Calculations on cubic Pb2FeBiO6 (Fm-3m) with LDA+U yield a max. atomic spin moment ms of 4.131 Bohr magnetons.

With DFT (PBEsol), we obtain for wolframite-type NiMoO4 (P2/c) (at 5 GPa) a max. atomic spin moment ms of 1.431 Bohr magnetons. In experiments on NiMoO4 (C2/m) at ambient pressure, the ordered moment is 1.45 μB (for Ni, 1.5 K, neutron powder diffraction).

Calculations on tetragonal NpAsS (P4/nmm) with HISS yield a max. atomic spin moment ms of 3.555 Bohr magnetons.

With LMBJ, we obtain for monoclinic CuF3 (C2/m) a max. atomic spin moment ms of 1.368 Bohr magnetons.

Calculations on cubic VCoSb (F-43m) (ferromagnetic alignment) with DFT (PBEsol) yield a max. atomic spin moment ms of 1.057 Bohr magnetons, a density of states within about 0.4 eV of the Fermi energy of 1.081 states/eV per atom and a spin polarization near the Fermi level of 78.47 %.

Calculations on monoclinic Cs4IrS4 (C2/m) (under uniaxial strain of +3% in the [100] direction, other dimensions fixed) with revPBE0 (remark: not the ground state) yield a max. atomic spin moment ms of 1.507 Bohr magnetons.

Calculations on cubic K2UBr6 (Fm-3m) with LDA+U yield a max. atomic spin moment ms of 2.103 Bohr magnetons.

With DFT (PBEsol), we obtain for tetragonal Sr2CuSO6 (I4/m) a max. atomic spin moment ms of 0.528 Bohr magnetons.

With r2SCAN+rVV10, we obtain for PbCo2F6 (P-31m) a max. atomic spin moment ms of 2.758 Bohr magnetons.

With r2SCAN meta-GGA, we obtain for rhombohedral CaRuNi3O8 (R-3m) (in the unit cell of BaRuNi3O8) a max. atomic spin moment ms of 1.957 Bohr magnetons.

With HSE06 hybrid DFT, we obtain for trigonal Mn2GeBr6 (P-31m) (ordered P-31m structure with 67% unlike-atom pairs) a max. atomic spin moment ms of 4.561 Bohr magnetons.

Calculations on NdSF (P4/nmm) with M08-HX yield a max. atomic spin moment ms of 4.074 Bohr magnetons and a median optical transition energy of 9.821 eV.